[r2SCAN] Co2Sc2Zr3 [P-1]: lattice constant a = 3.321 Å, lattice constant b = 5.791 Å, lattice constant c = 7.937 Å, density = 5.837 g/cm³, mean distance to the nearest neighbour = 2.587 Å, mean distance from Zr to its 3 nearest neighbours = 2.619 Å
[r2SCAN] ordered In0.875Al0.125P0.5As0.5 [Pm], point defect Si_As (site 3 of 4), doped with 12.5% silicon: lattice constant a = 7.300 Å, lattice constant b = 4.169 Å, lattice constant c = 14.02 Å, mean distance from the doped site to its 4 nearest neighbours = 2.569 Å, change in volume per atom = -0.222 %
[r2SCAN] C2Cr4GeP [P-6m2], point defect S_P, 1 of 4 replaced: lattice constant a = 3.035 Å, lattice constant c = 11.54 Å, mean distance from the doped site to its 6 nearest neighbours = 2.418 Å, change in volume per atom = 1.848 %
[r2SCAN] Ga2GeRh2 [P-3m1]: lattice constant a = 4.137 Å, lattice constant c = 5.225 Å, density = 8.961 g/cm³, mean distance to the nearest neighbour = 2.514 Å, shortest distance between two atoms = 2.513 Å
[r2SCAN] BeS2Zn [I-42d]: lattice constant a = 5.152 Å, lattice constant c = 10.13 Å
[r2SCAN] IrLa4SSe2 [P2/m]: lattice constant a = 7.488 Å, lattice constant b = 4.187 Å, lattice constant c = 7.580 Å
[PBEsol] Fe6Ge6U [P6/mmm], point defect Si_Ge (site 3 of 3), doped with 16.7% silicon: lattice constant a = 4.983 Å, lattice constant c = 7.985 Å, mean distance from the doped site to its 8 nearest neighbours = 2.590 Å, change in volume per atom = -1.299 %
[r2SCAN] lithium yttrium tungstate [P2/c], point defect Hg_Li, 1 of 4 replaced: lattice constant a = 5.053 Å, lattice constant b = 5.884 Å, lattice constant c = 11.02 Å, mean distance from the doped site to its 4 nearest neighbours = 2.379 Å, change in volume per atom = 2.303 %
[r2SCAN] ordered Zr0.5Ti0.5VN2 [R3m], point defect O_N (site 4 of 8), doped with 12.5% oxygen: lattice constant a = 3.032 Å, lattice constant c = 58.89 Å, mean distance from the doped site to its 6 nearest neighbours = 2.213 Å, change in volume per atom = 1.013 %
[r2SCAN] BZO [R-3c]: lattice constant a = 5.947 Å, lattice constant c = 14.56 Å
[r2SCAN] RhScTi [P4/nmm]: lattice constant a = 3.064 Å, lattice constant c = 11.32 Å
[r2SCAN] L12 Co3Nb [Pm-3m]: lattice constant a = 3.601 Å, density = 9.594 g/cm³, mean distance to the nearest neighbour = 2.546 Å, mean distance from Nb to its 12 nearest neighbours = 2.546 Å
[r2SCAN] NNi6Zn2 [P4/mmm], point defect In_Zn, 1 of 8 replaced: lattice constant a = 3.699 Å, lattice constant c = 7.090 Å, mean distance from the doped site to its 12 nearest neighbours = 2.637 Å, change in volume per atom = 1.570 %
[r2SCAN] chalcopyrite copper gallium disulfide [I-42d], point defect Pb_Ga, 1 of 8 replaced: lattice constant a = 5.359 Å, lattice constant c = 10.71 Å, mean distance from the doped site to its 4 nearest neighbours = 2.653 Å, change in volume per atom = 3.376 %
[r2SCAN] Hf3InZn2 [P4/mmm]: lattice constant a = 3.039 Å, lattice constant c = 12.29 Å, density = 11.43 g/cm³, mean distance to the nearest neighbour = 2.891 Å, shortest distance between two atoms = 2.855 Å
[r2SCAN] langasite-type Ga5La3O14Sn: lattice constant a = 8.281 Å, lattice constant c = 5.167 Å; vs expt.: a = 8.251, c = 5.146 Å (structure refinement)
[r2SCAN] NiPd2Te4 [C2/m], point defect In_Pd, 1 of 8 replaced: lattice constant a = 13.03 Å, lattice constant b = 4.156 Å, lattice constant c = 7.028 Å, mean distance from the doped site to its 7 nearest neighbours = 2.926 Å, change in volume per atom = 2.351 %
[r2SCAN] Ge3Ta3Ti2 [P63/mcm]: lattice constant a = 7.576 Å, lattice constant c = 5.172 Å
[r2SCAN] B2 ruthenium aluminide [Pm-3m], point defect Nb_Ru, 1 of 16 replaced: lattice constant a = 2.999 Å, mean distance from the doped site to its 8 nearest neighbours = 2.746 Å, change in volume per atom = 1.679 %
[r2SCAN] AlPt5Zn2 [Pbam]: lattice constant a = 5.423 Å, lattice constant b = 10.66 Å, lattice constant c = 4.015 Å, density = 16.22 g/cm³, mean distance to the nearest neighbour = 2.586 Å, shortest distance between two atoms = 2.545 Å
[r2SCAN] MoN2Zr [P-6m2], point defect S_N (next to 3 Mo and 2 Zr), 1 of 16 replaced: lattice constant a = 3.673 Å, lattice constant c = 4.532 Å, mean distance from the doped site to its 5 nearest neighbours = 2.417 Å, change in volume per atom = 3.300 %
[PBEsol] La6RhSb2 [P31m], point defect Sn_Sb, 1 of 6 replaced: lattice constant a = 8.610 Å, lattice constant c = 4.132 Å, mean distance from the doped site to its 9 nearest neighbours = 3.336 Å, change in volume per atom = 0.254 %
[r2SCAN] Al3Ge2PdZr3 [P31m]: lattice constant a = 6.822 Å, lattice constant c = 3.902 Å
[r2SCAN] ordered Hf0.5Ti0.5TaGe [I4mm]: lattice constant a = 3.826 Å, lattice constant c = 14.49 Å, density = 11.48 g/cm³, mean distance to the nearest neighbour = 2.701 Å, mean distance from Ti to its 5 nearest neighbours = 2.746 Å